Calculations on monoclinic HgHO (space group C2/m) with HSE06+D3(BJ) yield a computed bandgap of 0.75 eV.
With vdW-DF-cx, we obtain for monoclinic C7H12Cl6N6O6 (space group C2) (under 3 GPa) a computed bandgap of 3.44 eV.
With HSEsol, we obtain for trigonal BeCd5S4Te2 (space group P3m1) a computed bandgap of 0.54 eV.
Experimentally, unstrained SiC (8-layer polytype, P63mc) has a band gap of 2.8 eV (optical). Calculations on 8H-SiC ((11-20) plane strained biaxially by -0.8%) with HSE06 yield a computed bandgap of 2.59 eV.
Calculations on monoclinic Zr8MnNi (space group C2/m) with TM yield a computed bandgap of 0.00 eV.
Experiment gives Bi2OS2 (P4/nmm) an optical gap of 0.99 eV (from a Tauc plot that assumes a direct transition, at an unstated temperature, by diffuse reflectance, on a powder). With HSE06+D3, we obtain for tetragonal Bi2OS2 (space group P4/nmm) (under 8 GPa) a computed bandgap of 1.11 eV.
With LDA, we obtain for cubic La2Au6In (space group Fm-3m) a computed bandgap of 0.00 eV.
With r2SCAN+D3(BJ), we obtain for triclinic C12H12N2Te2 (space group P-1) (under 4 GPa) a computed bandgap of 1.22 eV.
Calculations on rhombohedral Zr3TaMn8 (space group R3m) (ferromagnetic order) with PBEsol yield a computed bandgap of 0.00 eV.
Calculations on monoclinic BeGePSb (space group Cc) with HISS yield a computed bandgap of 1.05 eV.
Experimentally, unstrained ZnSnSb2 (I-42d) has a band gap of 0.4 eV. With HSEsol+SOC, we obtain for tetragonal ZnSnSb2 (space group I-42d) ((110) plane strained biaxially by -3%) a computed bandgap of 0.20 eV.
Experimentally, CdZn3O4 (alloy, P63mc) has a band gap of 2.46 eV (film, near-band-edge luminescence). Calculations on rhombohedral CdZn3O4 (space group R-3m) ((0001) plane strained biaxially by +2%) with r2SCAN+D4 yield a computed bandgap of 0.79 eV.